With r²SCAN+rVV10, we obtain for GaSi2Se (P3m1) a net magnetic moment of 0.00 μB per atom. With HSE06, we obtain for PtSiS (Pbca, #61) a calculated least direct gap of 1.91 eV. Calculations on FeZrTe (F4̄3m, #216) with r²SCAN+rVV10 yield a formation energy of -0.47 eV per atom. Calculations on DyHg₇ (I4/mmm, #139) with r²SCAN, with independent particles yield a film's extinction coefficient k at 193 nm of 1.16, a film's refractive index n at 193 nm of 0.83 and a thickness for an optical density of 3 at 193 nm of 98 nm. With r2SCAN, we obtain for NOF₃(210) (Pa3̄, #205) a surface energy of 0.02 J/m². With r2SCAN, we obtain for LuCu6Ta7O22 (C2) a net magnetic moment of 0.00 μB per atom. With r2SCAN, we obtain for In₂GeS(102) (I4̄2d, #122) a surface energy of 0.56 J/m². Calculations on rhombohedral GaF₃ (temperature: 300) with PBEsol yield a lattice thermal conductivity along c at 300 K by the Boltzmann equation in PBEsol of 11.43 W/(m K). With r2SCAN, we obtain for KBiTi2O6 (Pma2) a shear modulus of 35 GPa and a Young's modulus of 88 GPa. In the lab, KBiTi2O6 (alloy, P4mm) shows a Young's modulus of 120 GPa (dynamic mechanical analysis). With r2SCAN, we obtain for BaWSiN4 (P63) a net magnetic moment of 0.00 μB per atom. Calculations on GaAsHBr (P3m1, #156) with r²SCAN+rVV10 yield a formation energy of -0.43 eV per atom. With r2SCAN, we obtain for RbTi₄Ge₄Te₄ (Cmmm, #65) a net magnetic moment of 0.00 μB per atom. With HSE06, we obtain for orthorhombic BeSiN₂ a calculated band gap of 6.49 eV. With r2SCAN, we obtain for Sb₂S₅ (P2₁2₁2, #18) an electronic permittivity by r2SCAN of 6.18. With r2SCAN, we obtain for Li₂MgGa(113) (P4/nmm, #129) a work function of 3.56 eV. With r²SCAN+U+rVV10, we obtain for HfV2O7 (Pa-3) a bulk modulus of 71 GPa. With HSE06, we obtain for SiTe₂ (Ibam, #72) a volume of 40.5 Å³ per atom. With perturbation theory (r²SCAN), we obtain for CuGaSeS (I2₁2₁2₁, #24) an electronic permittivity, as AMSET was given it of 8.4. With r2SCAN, we obtain for BaMgCd₄P₄ (P3̄m1, #164) a density of 5.29 g/cm³, an energy above competing phases of 45 meV/atom and a cohesive energy of 2.68 eV/atom. Calculations on RuVO₄ (Pc, #7) with r2SCAN yield an energy above competing phases of -17 meV/atom and a states at Fermi level of 0.13 per eV per atom. With r²SCAN+U, we obtain for MgVO₃ (P1̄, #2) (remark: the crystal is unstable) an energy given off in reacting with ice of 0.72 eV per molecule. With r²SCAN+rVV10, we obtain for NaBiSe₂(101̄4) (R3̄m, #166) a surface energy of 0.39 J/m². Calculations on AcNbO₄ (I4₁/a, #88) (element: O) with harmonic phonons in HSE06 (as a correction to r²SCAN's) yield a lowest optical phonon at Γ (negative if imaginary) by HSE06 of 84 cm⁻¹, a highest phonon at Γ without the LO shift by HSE06 of 835 cm⁻¹, a lowest phonon among the waves that double the cell (negative if imaginary) by HSE06 of 50 cm⁻¹, a most imaginary phonon (negative, or 0 if there is none) by HSE06 of 0 cm⁻¹, a top of the phonon spectrum by HSE06 of 842 cm⁻¹ and a mean phonon frequency by HSE06 of 334 cm⁻¹. Calculations on K₂PdC₂ (P3̄m1, #164) with HSE06 yield a calculated band gap of 2.27 eV. Measurements on it find an optical gap of 2.55 eV (at the absorption edge's inflection point, at an unstated temperature, by diffuse reflectance, on a powder). Calculations on Pd₃B₂(112̄3) (R3̄c, #167) with r2SCAN yield a work function of 5.22 eV. With r2SCAN, we obtain for Os₃IrB₄ (P6̄m2, #187) a volume of 10.4 Å³ per atom. With r²SCAN+D3, we obtain for BS (P6₃/mmc, #194) a barrier to sliding of 1.38 meV/Å² and a barrier to sliding, at the harder gap if there are two of 1.38 meV/Å². Calculations on Ba17O16 (I4/m) with optB86b-vdW yield a net magnetic moment of 0.00 μB per atom. With PBEsol, we obtain for Sc₄SiPS₂ (I4/mmm, #139) a formation energy of -1.61 eV per atom. Calculations on Zr₂H₃Se (P3̄m1, #164) with r²SCAN with the coupling to phonons yield a Sommerfeld coefficient γ in r2SCAN of 4.80 mJ/(mol K²). With r²SCAN+rVV10, we obtain for BiSbTe (P3m1, #156) a formation energy of -0.08 eV per atom. Calculations on NiPd(BO₃)₂ (R3̄, #148) (temperature: 300, mass of: Pd, mass: 144.0) with Boltzmann equation in r²SCAN+U, with Pd's mass set to 144 yield a mean width of the phonons, as a share of their frequency, at 300 K by the Boltzmann equation in r2SCAN+U, with one element's mass changed of 0.78 %, a share of the lattice thermal conductivity that is tunnelling between modes at 300 K by the Boltzmann equation in r2SCAN+U, with one element's mass changed of 0.71 %, a share of the heat-carrying phonons' scattering that is by four-phonon collisions at 300 K by the Boltzmann equation in r2SCAN+U, with one element's mass changed of 3.3 % and a free path beyond which half of the heat is carried at 300 K by the Boltzmann equation in r2SCAN+U, with one element's mass changed of 97.5 nm.